Computed values

BaRh3Sn2 (P6/mmm) / r2SCAN-L / calculated bandgap 0.0 eV
PdCuSn4 (P4/mmm), +1.5% strain along [001], no Poisson relaxation / HSE06 / calculated bandgap 0.0 eV
As2Se3 (arsenic triselenide) (Pnma) / r2SCANh / calculated bandgap 1.4 eV [measured: As2Se3 (P21/c): band gap = 1.99 eV (single crystal, 10 K, electroabsorption)]
Hf2V2SiGe (Cmmm) / PBEsol / calculated bandgap 0.0 eV
C9H11ClN2O (P-1), 1 GPa / HSE06+D3 / calculated bandgap 3.7 eV
Mg2BeCd3Se6 (P3m1) / DD-r2SCANH / calculated bandgap 2.4 eV
Nb2V3Mo2 (R-3m) / vdW-DF2 / calculated bandgap 0.0 eV
Au3Ga (Immm) / WC / calculated bandgap 0.0 eV
In2Ga3As2Sb3 (R3m), using the In2Ga3P2Sb3 cell parameters / LDA / calculated bandgap 0.0 eV
C8H10Se4 (P21) / PBE0 / calculated bandgap 3.1 eV
C7H5NO5 (P-1), biaxially strained by -0.75% in the (001) plane / r2SCAN+D3(BJ)-ATM / calculated bandgap 2.7 eV
InAl3As3Sb (Amm2) / HSE06 / calculated bandgap 1.3 eV